[DFT-r2SCAN] ZnGaPS (Pmn21) (remark: no self-trapped carrier was found): self-trapping energy E_ST of a hole = 0.00 eV
[DFT-r2SCAN] AlAu4Cu5 (P-1, no. 2): magnetization M = 0.00 μ_B/atom
[vdW-DF3-opt2] La2PBr2 (P-3m1, no. 164): crystallographic density D_x = 5.03 g/cc, energy above the lowest-energy combination of other phases = -14 meV/atom, density of states at the Fermi level = 0.35 per eV per atom
[DFT-r2SCAN] Zr2BiO2 (I4/mmm, no. 139), (001) surface: specific surface energy = 0.90 J m-2
[r²SCAN+rVV10] H5BNCl (Cmc21, no. 36): calculated band gap = 6.25 eV
[DFT-r2SCAN] Li3ScCl6 (C2): bulk modulus = 21 GPa
[DFT-HSE06] Nb16ScBi15O64 (P1, no. 1): calculated energy gap including spin-orbit interaction = 3.67 eV
[DFT-r2SCAN] HgRh15Mn16Si16 (Cm, no. 8): bulk modulus = 151 GPa
[DFT-r2SCAN] tantalum monoboride (Cmcm, no. 63), (130) surface: WF = 4.67 eV [expt.: TaB (Cmcm): work function 2.9 eV]
[r²SCANh] Sn11ZnBa4O16 (Pm, no. 6): volume = 19.6 Å3/atom
[r²SCAN+rVV10] MoIn15As16 (Fmm2) (remark: the magnetic order is undecided): magnetization M = 0.09 μ_B/atom
[derived from HSE06, and from the study of self-trapping (r²SCAN, with the carrier's self-interaction removed), with any spin-orbit correction] Mg3NF3 (Pm-3m, no. 221): calculated separation of the self-trapped hole level from the CBM (any SOC correction included in the gap) = 2.74 eV
[r²SCAN+rVV10] Sn3SrTe4 (R-3m, no. 166): formation enthalpy = -0.68 eV per atom
[DFT-r2SCAN] W3Ta13 (Pm-3m, no. 221): crystallographic density D_x = 17.17 g/cc, energy above the lowest-energy combination of other phases = 21 meV/atom, cohesive energy = 7.99 eV per atom, density of states at the Fermi level = 1.04 per eV per atom
[DFT-r2SCAN] GdBaO2 (R-3m, no. 166), B at an interstitial site (B_{i}): binding energy for single-B insertion = -2.82 eV, relaxation volume of one B interstitial = 22.0 Å^3, change in the cell's net magnetic moment due to a single boron interstitial = 0.39 μ_B
[r²SCAN+D4] Bi2AgF12 (P-1, no. 2): volume = 14.6 Å3/atom [expt.: volume 15.20 Å³/atom (diffraction)]
[BEEF-vdW, on RPBE's structures] SnNi2Gd (Fm-3m, no. 225), (110) surface, slab: large: BEEF-vdW hydrogen adsorption energy E_ads = -0.55 eV
[RPBE] Pd2RaP4 (I4/mmm, no. 139), (211) surface (remark: on (211), S next to Ra, H to P): activation barrier E_a for dissociating gaseous H2S on the surface, calculated with the RPBE functional = 0.09 eV, activation barrier E_a for H2S(ads) dissociation calculated with the RPBE functional = 0.33 eV, RPBE transition-state energy for H2S dissociation = 0.092 eV, DFT-RPBE energy of side-by-side H2S dissociation products = 0.02 eV
[HSE06+D3] AlZnSbTe (Pmn21, no. 31): formation enthalpy = -0.34 eV per atom
[DFT-HSE06] VTa2S6 (Cm, no. 8): calculated band gap = 1.05 eV
[DFT-r2SCAN] thorium tellurite (P21/c, no. 14), (10-2) surface: specific surface energy = 0.56 J m-2
[a fit to the RPA's screening (on r²SCAN's bands)] AgSbS (Pnma, no. 62): range-separation parameter of the model dielectric function = 1.18 Å⁻¹
[r²SCAN+rVV10] CoZn15Sn16Sb16As16 (P1): volume = 27.8 Å3/atom
[DFT-HSE06] TlSc15Ta16O64 (C2): calculated energy gap including spin-orbit interaction = 4.89 eV